| Compound | Space group | System | Theory | Remark | Result | experimental value |
|---|---|---|---|---|---|---|
| Ti5NiGa4 | P4/mmm | (110) surface, 5.9 Å film | HSE | doubtful: it includes the strain energy of another functional's geometry | surface formation energy 1.74 J/m^2 | - |
| CaAu3Zn3 | - | (0001) thin film, approximately 10 Å thick, indexed in the ordered unit cell, with La on the outermost Ca sites | HSE03 | - | calculated energy gap 0.00 eV | - |
| ScIn3GaN5 | #44 | Ge_In (site 1 of 3), 1/15 substitution | vdW-DF2 | - | calculated largest spacing between adjacent energy levels near the Fermi level 0.390 eV; calculated energy gap between occupied and unoccupied states 0.000 eV | - |
| Cs2TcBr4I2 | #139 | neutral Vac_Cs, 36 atoms per supercell | HSEsol | doubtful: the run may have ended in a false, metastable or unconverged electronic or spin state | density of states within about 0.4 eV of the Fermi energy 0.433 states/eV per atom | - |
| ordered CdS0.8Te0.2(100) surface | #119 | film thickness 4.2 Å | r²SCAN | - | surface formation energy 0.34 J/m^2 | - |
| ordered CdSe0.8Te0.2(100) surface | #82 | film thickness 14.6 Å | HSE03 | - | calculated energy gap 1.33 eV | CdSe0.8Te0.2 (alloy, P63mc): band gap 1.56 eV (film, optical absorption) |
| Pb3SnSeTe3 | #25 | neutral Te_i, relative to the pure elements, supercell of 32 atoms | GGA-PBEsol | - | E_f 1.59 eV | - |
| Sc5Rh4Sn | #123 | neutral Rh_Sn, relative to the pure elements, supercell of 40 atoms | PET-MAD-S 1.6 (machine-learned potential) | - | E_f -0.43 eV | - |
| V5Mo3 | P4/mmm | Hf substituting for Mo (site 2 of 2), 1 in 12 | GGA-PBEsol | - | density of states within about 0.4 eV of the Fermi energy 1.155 states/eV per atom | - |
| Nb5Ni | - | (010) thin film, approximately 13 Å thick, {110} in cubic notation, with tantalum replacing the outermost niobium | HSE | - | density of states within about 0.2 eV of the Fermi energy 0.900 states/eV per atom | - |
| GaAl3N3P | Amm2 | neutral P vacancy, 64-atom cell, from the pure elements | r2SCAN+D3(BJ) | doubtful: it includes the strain energy of another functional's geometry | E_f 0.40 eV | - |
| TmS (thulium monosulphide) | #225 | (001) face, film thickness 5.5 Å | PBEsol+SOC | doubtful: the average over energy may be far from the value at the Fermi level itself, and can even change the other way | density of states within about 0.2 eV of the Fermi energy 4.542 states/eV per atom | - |